Calculated properties

| crystal | symmetry | case | functional | remark | result | measured |
|---|---|---|---|---|---|---|
| Sc5P4S | I4/mmm | - | PET-OMat-S (machine-learned potential) | - | ΔE_f -1.61 eV/atom | - |
| LaAuO2 | No. 58 | ε_biax = +0.5% in the (010) plane | DFT-HSE06 | doubtful | directionally averaged hole effective mass (harmonic mean) 0.703 m_0 | - |
| C8H6BrN3O2 | No. 2 | ε_biax = -1.2% in the (001) plane | DD-r2SCANH | - | calculated band gap 5.34 eV | - |
| LiTiRhGe | No. 216 | in the LiHfRhGe lattice | DFT-HSE06 | - | calculated band gap 1.75 eV | - |
| C8H26Al2N4 | No. 2 | pressurized to 3 GPa | r2SCAN+D4 | doubtful: the cell isn't fully relaxed | directionally averaged hole effective mass (harmonic mean) 3.232 m_0 | - |
| ScRu2BP | No. 63 | - | MACE-MPA-0 (machine-learned potential) | - | bulk elastic modulus 180 GPa | - |
| Pt2Ge3Se5 | No. 166 | pressurized to 6 GPa | DFT-PBEsol | doubtful | density of states within about 0.2 eV of the Fermi energy 0.400 states/eV per atom | - |
| TaNbI6Br2 | No. 5 | +1.5% [010] uniaxial strain | r2SCAN+D3(BJ) | doubtful | directionally averaged hole effective mass (harmonic mean) 0.862 m_0 | - |
| Hg5ZnSe5Te | P3 | - | DFT-r2SCAN | - | V/N 29.3 Å3/atom | - |
| YSn2 | Cmcm | +2.4% biaxial strain in the (001) plane | LAK | - | calculated band gap 0.00 eV | - |
| LaScAl2O6 | No. 164 | - | MACE-MPA-0 (machine-learned potential) | - | bulk elastic modulus 154 GPa | - |
| AuZn2Pd | No. 123 | - | DFT-PBEsol | - | elastic constant C13 153.0 GPa; elastic constant C33 154.4 GPa; elastic constant C44 71.15 GPa; polycrystalline Poisson's ratio ν (Hill average) 0.428 | - |
| Cd4MnPd5 | P4/mmm | - | MS-B86bl | not the ground state; doubtful: it includes the strain energy of another functional's geometry | ΔE_f -0.40 eV/atom | - |
| InAl3P2SbAs | Cm | +1% biaxial strain in the (100) plane | DFT-r2SCAN | - | calculated band gap 1.19 eV | - |
| TiNi4Au | F-43m | at 10 GPa | OFR2 | - | calculated band gap 0.00 eV | - |
| Ta4VFe | No. 12 | - | DFT-PBEsol | - | density of states within about 0.2 eV of the Fermi energy 0.834 states/eV per atom; maximum local spin moment 0.166 Bohr magnetons | - |
| Si | No. 12 | - | GFN1-xTB (tight binding) | - | V/N 22.9 Å3/atom | Si (Fd-3m): volume = 20.02 Å³/atom (298 K, diffraction) |
| LiZrNiIn | P4/nmm | - | DFT-PBEsol | - | ΔE_f -0.24 eV/atom | - |
| C5H8N4O4 | Cc | at 2 GPa | r2SCAN+D3(BJ) | - | lowest Γ-point phonon frequency excluding acoustic modes (imaginary reported as negative) 70.38 cm-1 | - |
| InSiTe3 | - | sheet | DFT-r2SCAN | - | conduction-band effective mass 0.35 m_0 | - |
| La4AgZn2Al | No. 5 | - | WC | - | density of states within about 0.4 eV of the Fermi energy 0.899 states/eV per atom | - |
| Sc2Ga4AlInO12 | No. 5 | +2% strain along [100], no Poisson relaxation | DFT-PBEsol | doubtful | directionally averaged hole effective mass (harmonic mean) 2.365 m_0 | - |
| InBAs2 | R3m | - | BEEF-vdW | - | V/N 21.6 Å3/atom | - |
| CeY2In3 | No. 123 | - | PBEsol+U+SOC | - | net spin moment 0.13 μB per atom | - |